Calculated properties

r2SCAN+SOC run on hexagonal Ag2Au3Sr (No. 191), neutral Ag antisite on the Au site, 36-atom simulation cell, with respect to the elemental phases (remark: doubtful: it includes the strain energy of another functional's geometry) finished: defect formation energy = 0.3 eV
r²SCAN run on tetragonal InIr2SiSr2 (No. 99), neutral Sr-site vacancy (9-fold site), 24-atom simulation cell, with respect to the elemental phases finished: defect formation energy = 1.5 eV
HSE06 run on GdNbO4 (C2/c), (110) surface, 4.8 Å film (remark: doubtful: the k-points may have missed a band edge, or a crossing of bands) finished: calculated bandgap energy = 5.4 eV [experiment: bulk GdNbO4 (monoclinic fergusonite, C2/c): band gap 4.93 eV (powder, UV-vis diffuse reflectance)]
PBEsol run on Cu4Al, (110) film, about 12 Å thick ({210} on the underlying cubic axes) finished: mean density of states in a window of roughly ±0.2 eV centred on EF = 0.320 states/eV per atom
HISS+SOC run on monoclinic O4TiW (001) (No. 4), 5.1 Å thin film finished: calculated minimum direct band gap = 1.715 eV
BEEF-vdW run on orthorhombic AsMn2P (No. 31), neutral As-site vacancy, 32-atom simulation cell, with respect to the elemental phases (remark: doubtful: it includes the strain energy of another functional's geometry) finished: defect formation energy = 2.1 eV
HSE06 run on monoclinic O4TiV (No. 11) finished: minimum atomic pair distance r_min = 1.669 Å
r²SCAN run on ZrSb (Cmcm), (010) surface, 15.6 Å film finished: surface energy γ = 0.9 J/m^2
OFR2 run on rhombohedral Al4CoPt2 (0001) (No. 166), 20.3 Å thin film (remark: doubtful) finished: WF = 4.2 eV
MS1 run on rhombohedral InSbTe2 (No. 160), As atom occupying a Te lattice site (site 1 of 2), 1 in every 14 substituted (remark: doubtful) finished: substitutional energy = 0.4 eV
LDA run on tetragonal AlNi8 (001) (No. 139), 5.2 Å thin film finished: WF = 4.9 eV
r²SCAN run on La2Pt4Ga3Si (C222), Hg substituting for Ga (5-fold site), 1 in 9 finished: a-axis length = 6.589 Å, lattice constant b = 5.925 Å, unit-cell parameter c = 10.01 Å, average of the 5 shortest interatomic distances from the doping site = 2.772 Å, atomic volume change ΔΩ/Ω0 = 1.571 %
HSE06 run on tetragonal SSe4Sr5 (100) (No. 139), 6.5 Å thin film finished: surface energy γ = 0.8 J/m^2
r²SCAN run on rhombohedral AlPdY4Zn2 (10-10) (No. 166), 5.7 Å thin film finished: calculated bandgap energy = 0.0 eV
HSE12s run on Ru5Co (R32) finished: calculated bandgap energy = 0.0 eV
HSE06 run on triclinic CaCO3 (calcium carbonate) (No. 2), (001) face, 6.2 Å thin film finished: average nearest-neighbor distance = 1.480 Å, slab thickness d between the centres of the outermost atoms = 4.125 Å, minimum atomic pair distance r_min = 1.275 Å
PBEsol run on tetragonal F12In4MoNa2W (No. 139) (remark: doubtful: the cells may be in different spin or electronic states, so their differences needn't come from the stated change) finished: V/N = 16 Å³/atom
rMS-RPBEl run on MnRhP (Pnma), (001) surface, 14.0 Å film finished: mean density of states in a window of roughly ±0.2 eV centred on EF = 0.359 states/eV per atom, spin polarisation of the electronic states near the Fermi level = -7.91 %, maximum spin magnetic moment on a single atom = 3.739 Bohr magnetons
HISS run on monoclinic Ge3Sn2Te5 (010) (No. 8), 4.3 Å thin film finished: electron affinity χ = 3.8 eV
G0W0+BSE run on monoclinic H6K3Sc (No. 12) finished: binding energy of the lowest Q = 0 exciton = 1.886 eV, lowest optically allowed excitonic transition energy = 4.715 eV, n(589 nm) with excitonic effects = 1.731
PBEsol run on tetragonal Co5Mn (101) (No. 123), 9.5 Å thin film (remark: doubtful) finished: mean density of states in a window of roughly ±0.2 eV centred on EF = 1.321 states/eV per atom, spin polarisation of the electronic states near the Fermi level = -36.63 %, maximum spin magnetic moment on a single atom = 1.837 Bohr magnetons
EAM (force field) run on monoclinic AlAu2Fe7Zr2 (No. 6), distant dopant pair finished: pair binding energy (negative = bound) = 0.055 eV
HSE06 run on tetragonal AlSc6Sn (No. 123), neutral Al antisite on the Sn site, calculated in a cell of 32 atoms finished: mean density of states in a window of roughly ±0.4 eV centred on EF = 1.168 states/eV per atom
HISS run on monoclinic Ba2In2Zn3 (No. 12) finished: mean density of states in a window of roughly ±0.4 eV centred on EF = 0.589 states/eV per atom
HSE06 run on tetragonal GaSiZr4 (No. 97), Al atom occupying a Ga lattice site, 1 in every 4 substituted finished: substitutional energy = 0.4 eV
PBEsol run on hexagonal Co6Si6Ta (No. 191) finished: formation enthalpy = -0.6 eV per atom
PBEsol run on B2 VRu (Pm-3m), Rh substituting for V, 1 in 16 finished: substitutional energy = 0.0 eV
HSE06 run on rhombohedral CaS2Sc (No. 166), Mg atom occupying a Ca lattice site, 1 in every 7 substituted (remark: doubtful: it includes the strain energy of another functional's geometry) finished: substitutional energy = 1.8 eV
BEEF-vdW run on rhombohedral Hf2ScZr4 (11-20) (No. 166), 7.9 Å thin film (remark: doubtful: it includes the strain energy of another functional's geometry) finished: surface energy γ = 1.8 J/m^2
r²SCAN run on tetragonal AgAl5Ti2 (No. 123) finished: mean density of states in a window of roughly ±0.4 eV centred on EF = 0.408 states/eV per atom
PBEsol+D3 run on trigonal C2Ge2Si3Sn (No. 156) finished: mean density of states in a window of roughly ±0.4 eV centred on EF = 0.119 states/eV per atom
SevenNet-0 (machine-learned potential) run on FeRh2Al3 (P4/mmm) finished: formation enthalpy = -0.9 eV per atom